DFT (r2SCAN) predicts that the (001) surface of Cr3Al2B4 in Immm (slab: large) has a r2SCAN-calculated hydrogen adsorption energy ΔE_H of -0.56 eV, a ΔE_OH* (r2SCAN) of -1.745 eV and a r2SCAN adsorption energy of H relative to that of OH of 1.18 eV. DFT (r2SCAN) predicts that a neutral O vacancy in CuNi3O6 in Cmmm has a ΔM_tot per vacancy of -2.1 Bohr magnetons. DFT-PBEsol gives As8 Mg1 O32 Sr3 Zr4 in Cm, #8 a B_0 of 52 GPa. DFT (r2SCAN) gives the Ba3 Ge1 O4(110) surface in Pmn21, #31 (remark: perhaps lowered by a distortion) a specific surface energy of 0.46 J/m². DFT (r2SCAN) gives DyHg2Sn in P4/mmm a shear elastic modulus of 29 GPa and an elastic modulus of 77 GPa. DFT (r2SCAN) gives Ir1 Na1 O4 Y1 in Pnma, #62 a net magnetization of 0.00 μB per atom. DFT (r2SCAN) gives Y36Ir12CO12 in Pmm2 (no spin) an enthalpy of formation of -1.65 eV/atom. a hybrid's calculation of manganese's light (HSE06 ΔSCF on r²SCAN+U's structure, scaled to measurement) gives Ca1 F6 Si1 in R-3, #148 a Mn²⁺ emission energy of 2.449 eV. hybrid DFT (HSE06) predicts that Cd4 Se6 Si1 in Cc, #9 has an enthalpy of formation of -0.69 eV/atom. r²SCAN+rVV10 predicts that C1 Os2 Si1 Y1 in Cmcm, #63 has an enthalpy of formation of -0.58 eV/atom. DFT (r2SCAN) predicts that B2 Ir5 Sc2 V1 in P4/mbm, #127 has a density of 13.87 g/cm3, a signed distance to the hull of all other phases (positive above) of 19 meV atom⁻¹, an atomisation energy per atom of 6.93 eV/atom and an electronic DOS g(E_F) of 0.24 per eV per atom. r²SCAN+rVV10 gives Fe1 Ni1 Si1 in Pnma, #62 an atomic volume of 11.3 A^3/atom. DFT (r2SCAN) predicts that Al1 Hf4 P1 in I422, #97 has a B_0 of 139 GPa. a hydrogen-like model (on r²SCAN+rVV10's band mass) gives a Na interstitial in Ag2 Se1 Sn1 Te2 in Cmc21, #36 (remark: a hydrogen-like estimate) a donor depth below E_c of 0.01 eV and a distance of the deepest charge transition level from the closer band edge of 0.01 eV. DFT (r2SCAN) gives Mn4Co3 in I4/mmm a root mean square Fermi velocity of 2.09 10⁵ m/s, an ω_p (E ∥ a) of 2.29 eV, a plasma energy along the b direction of 2.29 eV and a ħω_p,c of 1.27 eV. DFT (r2SCAN) gives the (001) surface of Hf4Cd2O in C2/m a WF of 4.04 eV. the study of a defect in HSE06 (with r²SCAN+rVV10's lattice and size correction) predicts that Ru substituting for W in Se2 W1 in P63/mmc, #194 has a donor level below the CBM (HSE06) of 1.05 eV, an E_A − E_VBM of the defect (HSE06) of 1.38 eV and a HSE06 energy separation between the deepest defect level and the nearest band edge of 0.47 eV. r²SCAN+rVV10 gives Pd1 Ta2 in Fmmm, #69 an atomic volume of 16.6 A^3/atom. HSE06+MBD-FI (on r²SCAN+U+rVV10's structures) predicts that Cr2Ta2O11 in R-3m (scheme: MBD-FI, parts: layers) has an exfoliation energy at the HSE06+MBD-FI level of 20.3 meV/Å^2. DFT (r2SCAN) gives a dilute Mg solute in Co2Ir in Cm an enthalpy of dissolution per Mg atom of -0.08 eV, a Mg solution enthalpy at saturation of 1.16 eV and a ΔV_rel(Mg) of 4.5 Å³. the study of doping limits (r²SCAN+rVV10, against HSE06's band edges) predicts that Cd1 Hg2 S3 in Cc, #9 has an n-type doping limit (E_CBM − E_F) of -0.71 eV and a p-type doping limit relative to the valence band maximum of 0.17 eV. DFT (r2SCAN) predicts that AgIn2SbTe2 in Cm has an atomic volume of 34.6 A^3/atom. r²SCAN+rVV10 predicts that Ca1 Li2 O4 Si1 in I-42m, #121 has an enthalpy of formation of -2.96 eV/atom. r²SCAN+rVV10 predicts that Bi4 Sb2 Se9 in P-3m1, #164 has an enthalpy of formation of -0.38 eV/atom. HSE06, as a correction to r²SCAN+rVV10 predicts that the Cd1 Mg2 S3(010) surface in Fdd2, #43 (atoms: as cut) has an IP (HSE06) of 5.98 eV and an electron affinity (EA) from the HSE06 hybrid functional of 2.36 eV. r²SCAN+U gives B2 Ni1 O6 Sn1 in R-3, #148 a ΔE for O2 release of 5.78 eV per molecule and a first-stage gravimetric O2 release capacity of 10.8 %. DFT (r2SCAN) gives Zr4Zn2N in Fd-3m an enthalpy of formation of -0.79 eV/atom. DFT (r2SCAN) predicts that MoCrC in P21/c (no spin) has an atomic volume of 11.1 A^3/atom. DFT (r2SCAN) gives the Y2 Zn3(013) surface in Immm, #71 a specific surface energy of 1.14 J/m². a fit to the RPA's screening (on r²SCAN's bands) predicts that Ag2 Ge1 Mg1 Te4 in I-42m, #121 has an inverse range of the dielectric screening of 1.13 Å⁻¹. DFT (r2SCAN) gives the (111) surface of CrIr3 in Pm-3m a specific surface energy of 2.65 J/m². r²SCAN+rVV10 gives TiO2-II a net magnetization of 0.00 μB per atom.